DFT results

r2SCAN+rVV10 gives C15 W₂Zr a volume of 18.4 Å³ per atom. When it is measured, the volume is 18.36 Å³/atom (diffraction).

the study of adsorption in HSE06 (starting from r2SCAN's structures) predicts that the (101) surface of Sm2C2Te (space group C2/c) has an adsorption energy of H by HSE06 of -0.02 eV.

DFT-r2SCAN predicts that BaBi4O9 (space group P2/c) has a density of 8.34 g/cm³, an energy above competing phases of 72 meV/atom and a cohesive energy of 3.98 eV/atom.

DFT-HSE06 gives CdMgSTe (space group P3m1, #156) a net magnetic moment of 0.00 μB per atom.

DFT-r2SCAN gives CNZr₄ (space group Imma, #74) a density of 6.42 g/cm³, an energy above competing phases of 41 meV/atom, a cohesive energy of 6.88 eV/atom and a states at Fermi level of 0.41 per eV per atom.

r2SCAN+rVV10 gives P₂S₆Sn (space group R3, #146) a volume of 22.6 Å³ per atom.

r2SCAN+rVV10 predicts that ZnBeTe2 (space group I-42d) has a mean surface energy of the equilibrium shape of 0.50 J/m², a share of the equilibrium shape on its main form of face of 66 %, a flatness of the equilibrium shape of 1, an elongation of the equilibrium shape of 1, a sphericity of the equilibrium shape of 0.905 and a formation energy of a 5 nm particle of -0.387 eV per atom.

DFT-r2SCAN predicts that Zn11BeTi24O60 (space group Imm2) has a net magnetic moment of 0.00 μB per atom.

DFT-r2SCAN gives NbRh (space group P2/m, #10) a shear modulus of 49 GPa and a Young's modulus of 138 GPa.

PBE0 gives Ca₁₂O₃₂V₇W (space group P1, #1) a net magnetic moment of 0.02 μB per atom.

r2SCAN+rVV10 gives Zr3CTe (space group Pnma) a volume of 18.6 Å³ per atom.

r2SCAN+rVV10 gives Ga₁₆Ru₇Sc₆ (space group Fm-3m, #225) a shear modulus of 63 GPa and a Young's modulus of 165 GPa.

DFT-r2SCAN predicts that Br₆KW (space group Cm, #8) has a formation energy of -0.93 eV per atom.

HSE06+D3 predicts that O₁₁Pb₉Ti (space group P4, #75) has a net magnetic moment of 0.00 μB per atom.

r2SCAN+rVV10 gives the In₂Te₈Zn₅(3 0 1) surface (space group I-4m2, #119) (remark: may be polar) a surface energy of 0.49 J/m².

DFT-PBEsol predicts that Hf2AlC MAX phase (space group P63/mmc) has a density of 10.10 g/cm³, an energy above competing phases of 7 meV/atom and a states at Fermi level of 0.27 per eV per atom. In experiments on Hf2AlC (P63/mmc), the density is 9.94 g/cm³ (theoretical density from lattice parameters).

DFT-r2SCAN predicts that the (114) surface of ThMg2Pd5 (space group I4/mmm) (remark: on (114), C next to Th, H to Pd and Th) has a barrier to splitting gaseous CH4 in r2SCAN of 1.06 eV, a barrier to splitting adsorbed CH4 in r2SCAN of 1.30 eV and a transition-state energy for splitting CH4 in r2SCAN of 1.06 eV.

r2SCAN+U+rVV10 predicts that CrMnO₆Se (space group P2₁2₁2, #18) has a largest atomic moment of 4.14 μB, a magnetisation of 0.00 T and a lead of parallel spins over the best other order of -8 meV per magnetic atom.

r2SCAN, averaged at 300 K, over all directions predicts that AgMg2AlS4 (space group Pmn21) has a mean hole mass of 2.09 mₑ.

the study of a defect (r2SCAN, against HSE06's band edges) predicts that Sn-site Ti in AsBePSn (space group Cc, #9) has a defect's formation energy in mid-gap, under the growth that favours it of 1.80 eV.

r2SCAN+rVV10 predicts that CaKNb₂O₆ (space group Cmmm, #65) has a calculated band gap of 0.00 eV.

r2SCAN+rVV10 predicts that In₂Te₅(I) (space group Cc, #9) has a density of 5.85 g/cm³, an energy above competing phases of -7 meV/atom and a cohesive energy of 2.83 eV/atom.

r2SCAN+rVV10 predicts that N₃Sn₂Ti₅ (space group R-3m, #166) has a volume of 13.2 Å³ per atom.

r2SCAN+rVV10 predicts that a neutral Zn vacancy in ordered ZnSe₀.₈S₀.₂ (space group I-4, #82) has a change of the net moment by a vacancy of 0.86 μB.

DFT-r2SCAN gives the AgAlHg₂S₄(0 0 1) surface (space group I-42m, #121) a surface energy of 0.19 J/m².

DFT-r2SCAN predicts that the (101) surface of BaAg5In (space group I-4m2) has a surface energy of 0.73 J/m².

r2SCAN+U predicts that the (110) surface of NiAs2O4 (space group P42/mbc) has an ionization potential of 6.25 eV.

DFT-r2SCAN gives a neutral O vacancy in B₆HoO₁₈ScSr₆ (space group R-3, #148) (at the O-rich extreme) a formation energy of 6.64 eV.

DD-r2SCANH with spin-orbit coupling predicts that wurtz-stannite Cu₂MgSe₄Si has a calculated band gap of 2.29 eV.

the study of a defect (r2SCAN, against HSE06's band edges) gives Zr on Ta's site in monoclinic LaTaO4 (space group P21/c) a defect's formation energy in mid-gap, under the growth that favours it of 0.05 eV.

HSE06+TS (on r2SCAN+U+rVV10's structures) predicts that Br₈Mg₇O₁₈Sb₁₀ (space group P-1, #2) (scheme: MBD-FI, parts: layers) has an exfoliation energy in HSE06+TS of 17.9 meV/Å².

DFT-r2SCAN predicts that Bi₆CoO₁₂ (space group P-1, #2) has a volume of 14.9 Å³ per atom.